Computed values

Q: What does PET-OMAD-S (machine-learned potential) give for rhombohedral Ir3WO8 (R-3, rhombohedral) (+2.4% biaxial strain in the (0001) plane)?
A: The volume is 9.9 Å³/atom.

Q: What does TPSS give for hexagonal NiSb (P63/mmc, hexagonal) (started as wurtzite)?
A: The volume is 20.8 Å³/atom.

Task: estimate the vdW-DF2 result for Al2GaP3 (Imm2).
Answer: volume 22.1 Å³/atom

Q: What does MACE-MPA-0 (machine-learned potential) give for GaAlP2 (R3m)?
A: The volume is 20.8 Å³/atom.

Task: estimate the PET-OMat-S (machine-learned potential) result for orthorhombic Ni2Pd4Si3 (Amm2, orthorhombic).
Answer: volume 13.3 Å³/atom

Measurements on WSe2 (P63/mmc) find a volume of 20.15 Å³/atom (diffraction).
Q: What does GFN1-xTB (tight binding) give for 3R-WSe2 (R3m, rhombohedral)?
A: The volume is 18.8 Å³/atom.

Q: What does rev-vdW-DF2 give for MoSeTe (P-6m2) (P-6m2 order with 0% unlike pairs)?
A: The volume is 22.8 Å³/atom.

Task: estimate the PET-OMat-S (machine-learned potential) result for Sn3S2Se (P2/m).
Answer: volume 25.9 Å³/atom

Q: What does r²SCAN give for orthorhombic Re4Y2SiGeC2 (Amm2, orthorhombic) (at 12 GPa)?
A: The volume is 15.0 Å³/atom.

Q: What does PET-OMat-S+D3(BJ) (machine-learned potential) give for monoclinic Mo2S3Se (P21/m, monoclinic) (+1.5% uniaxial strain along [010])?
A: The volume is 18.2 Å³/atom.

Q: What does GGA-PBE give for trigonal Ga4N2PAs (P3m1, trigonal) (+0.75% uniaxial strain along [0001])?
A: The volume is 16.8 Å³/atom.

Experiment gives unstrained TlCuBa2O5 (P4/mmm) a volume of 15.71 Å³/atom (diffraction).
Q: What does GGA-PBE give for tetragonal TlCuBa2O5 (P4/mmm, tetragonal) (+1% biaxial strain in the (001) plane)?
A: The volume is 16.2 Å³/atom.

Q: What does LDA give for Cd5HgS3Te3 (P3m1)?
A: The volume is 28.5 Å³/atom.

Task: estimate the PET-OMAD-S (machine-learned potential) result for RuNbN2 (P3m1).
Answer: volume 12.3 Å³/atom

Task: estimate the MACE-MPA-0 (machine-learned potential) result for L11 PdPt (R-3m).
Answer: volume 15.5 Å³/atom

Task: estimate the PBE+U result for monoclinic Mn4Ca3SrO12 (Pm, monoclinic).
Answer: volume 11.1 Å³/atom